DFT results

CuAuIn$_2$Te$_4$ [No. 82]; HSE06 hybrid DFT; calculated band gap: 0.57 eV
SrCdAsH [No. 186]; r2SCAN meta-GGA; calculated band gap: 1.50 eV
ScPaVO$_6$ [No. 5]; r2SCAN meta-GGA; calculated band gap: 0.75 eV
K$_2$TlF$_3$ [No. 12]; HSE06 hybrid DFT; calculated band gap: 4.96 eV
Y$_2$Nb$_3$Ge$_4$ [No. 62]; r2SCAN meta-GGA; calculated band gap: 0.00 eV
Sc4GeN3 [P63/mmc]; HSE06 hybrid DFT; calculated band gap: 0.00 eV
A15 V$_3$Pt; r2SCAN meta-GGA; calculated band gap: 0.00 eV [observed: band gap 0 eV (A15, a metal, no gap)]
TlNdP$_4$O$_{12}$ [No. 14]; HSE06 hybrid DFT (remark: 4f levels left out); calculated band gap: 6.77 eV
MgSbS$_2$Cl [No. 12]; HSE06 hybrid DFT; calculated band gap: 2.75 eV
AgBi2F11 [Ibam]; r2SCAN meta-GGA; calculated band gap: 0.00 eV
C$_{24}$H$_{26}$N$_4$Ni$_2$O$_{16}$ [No. 2]; r²SCAN+rVV10; calculated band gap: 2.11 eV
InGa9Sn2 [P4/mmm]; r2SCAN meta-GGA; calculated band gap: 0.00 eV
maricite-type AgMgVO$_4$; GW (G0W0@r²SCAN); calculated band gap: 4.06 eV
NaPaCl$_5$ [No. 15]; r²SCAN+rVV10; calculated band gap: 1.16 eV
Ra3CoNb2O9 [P-3m1]; HSE06 hybrid DFT; calculated band gap: 3.65 eV
C10H13NO [P1]; HSE06 hybrid DFT; calculated band gap: 5.17 eV
YZr5Si5O20(PO4) [C222]; HSE06 hybrid DFT; calculated band gap: 5.84 eV
YAuSn [No. 186]; HSE06 hybrid DFT; calculated band gap: 0.00 eV
Ba2EuPaO6 [P21/c]; HSE06 hybrid DFT; calculated band gap: 3.45 eV
tetragonal Sr2CeF8 [#121]; r2SCAN meta-GGA; calculated band gap: 3.13 eV
CaCoNiAs2 [I-4m2]; r2SCAN meta-GGA; calculated band gap: 0.00 eV
SrMnPuO$_6$ [No. 163]; HSE06 hybrid DFT; calculated band gap: 2.61 eV
Cs$_2$TlCl$_5$ [No. 62]; HSE06 hybrid DFT; calculated band gap: 2.99 eV
CsLiCe$_2$S$_4$ [No. 63]; HSE06 hybrid DFT; calculated band gap: 2.71 eV
NaUSiO$_5$ [No. 15]; HSE06 hybrid DFT; calculated band gap: 3.97 eV
C2H6CsF2Ga [C2/c]; HSE06 hybrid DFT; calculated band gap: 6.09 eV
La$_2$RuGe$_2$ [No. 12]; HSE06 hybrid DFT; calculated band gap: 0.00 eV
Cu$_{10}$Si$_3$ [No. 176]; r2SCAN meta-GGA; calculated band gap: 0.00 eV
rock-salt rubidium hydride [No. 225]; HSE06 hybrid DFT; calculated band gap: 3.90 eV [observed: band gap 4.91 eV (powder, optical transmission)]
Ag$_5$Au$_6$Bi [No. 71]; r2SCAN meta-GGA; calculated band gap: 0.00 eV
RbNpH$_2$Cl$_8$ [No. 2]; HSE06 hybrid DFT; calculated band gap: 2.63 eV
C$_{12}$H$_{16}$CuN$_4$O$_4$ [No. 14]; HSE06 hybrid DFT; calculated band gap: 3.99 eV